PBEsol predicts that W2GeSi3 [P4mm] has a resistivity at 300 K of 13.2 μΩ cm.

HSE06@PBE gives half-Heusler yttrium platinum antimonide (under 1 GPa) a calculated band gap of 0.76 eV. As measured, YPtSb (F-43m) at ambient pressure has a band gap of 0.16 eV (high-temperature resistivity).

PBE predicts that calcite-type cadmium(II) carbonate has a volume of 12.0 Å³/atom. In experiments on it, the volume is 11.39 Å³/atom (diffraction).

B3LYP gives altaite (lead monotelluride) a calculated band gap of 1.70 eV. In experiments on PbTe (Fm-3m), the band gap is 0.19 eV (rock salt, 4 K, earlier experiment).